Simulation summary

With optB88-vdW, we obtain for HfTiGe2O8 (space group I-4m2) (on the lattice of HfSnGe2O8) a calculated energy gap of 2.49 eV.

Calculations on InGaO3 (indium gallium oxide) (space group No. 148) with HSE06@PBE yield a calculated energy gap of 2.94 eV. When InGaO3 (β-Ga2O3 type, C2/m) is measured, the band gap is 3.3 eV (approximate).

With HSE06@PBE, we obtain for h-BN (space group P63/mmc) a calculated energy gap of 4.78 eV. Experiment gives it a band gap of 6.0 eV (hexagonal, direct).

Calculations on beta-Si3N4 (space group P63/m) with PBE+D3(BJ) yield a calculated energy gap of 4.31 eV. Experimentally, Si3N4 (amorphous) has a band gap of 5.0 eV (stoichiometric).

With DFT-LDA, we obtain for NaLiTi2O4 (sodium lithium titanium oxide) (space group No. 12) (+2% biaxial strain in the (001) plane) a calculated energy gap of 0.00 eV.

With HSE06@PBE, we obtain for rhombohedral KNbO3 (space group No. 160) a calculated energy gap of 3.99 eV.

Calculations on PtGe2 (platinum germanide) (space group No. 58) with LDA (VWN) yield a calculated energy gap of 0.00 eV. In experiments on it, the band gap is 0 eV (metallic, no gap).

Calculations on CdTe (cadmium telluride) (space group No. 194) with PW91 yield a calculated energy gap of 0.00 eV. As measured, CdTe (F-43m) has a band gap of 1.5 eV (bulk).

Calculations on Pb3Ge2 (space group R-3m) with DFT-LDA yield a calculated energy gap of 0.00 eV.

With DFT-LDA, we obtain for a free-standing 2D crystal of SSe3W2 a calculated energy gap of 1.67 eV.

With HSE06 hybrid DFT, we obtain for a free-standing 2D crystal of Sb2Te3 a calculated energy gap of 1.00 eV.

With r2SCAN meta-GGA, we obtain for As2GaIn3P2 (space group No. 160) a calculated energy gap of 0.46 eV.

With GW (G0W0 from PBE), we obtain for BrClK2 (space group No. 123) (at 3 GPa) a calculated energy gap of 7.60 eV.

Calculations on AlGaO3 (aluminum gallium oxide) (space group No. 161) (+1.2% biaxial strain in the (0001) plane) with PBE0 yield a calculated energy gap of 6.57 eV. In the lab, AlGaO3 (alloy, R-3c) shows a band gap of 6.45 eV (film, XPS energy-loss onset).

With DFT-LDA, we obtain for AlGePd2 (space group No. 21) (on the lattice of Pd2GeSi) a calculated energy gap of 0.00 eV.

Calculations on GeO4Si (space group No. 5) (+1.6% biaxial strain in the (001) plane, other dimensions held) with HSE06@PBE yield a calculated energy gap of 6.43 eV.

With PW91, we obtain for a free-standing 2D crystal of InS (indium sulfide) a calculated energy gap of 1.98 eV.

Calculations on calcite-type CMgO3 with revPBE yield a calculated energy gap of 5.18 eV.

Calculations on Ga2In3As5 (gallium indium arsenide) (space group No. 160) with HSE06 hybrid DFT yield a calculated energy gap of 0.41 eV.

With HSE03, we obtain for AuCu2Cl3 (space group P3m1) a calculated energy gap of 1.16 eV.

With rVV10, we obtain for 1T-S2Sn a calculated energy gap of 0.99 eV. When S2Sn (P-3m1) is measured, the band gap is 2.3 eV (hexagonal).

Calculations on Hf2ZrO6 (hafnium zirconium oxide) (space group No. 164) (on the lattice of Hf2TiO6) with HSE03 yield a calculated energy gap of 5.14 eV.

Calculations on In3Al5As8 (indium aluminum arsenide) (space group No. 156) with HSE06@PBE yield a calculated energy gap of 1.28 eV.

With r2SCAN meta-GGA, we obtain for HfZr3O8 (space group C222) a calculated energy gap of 4.65 eV.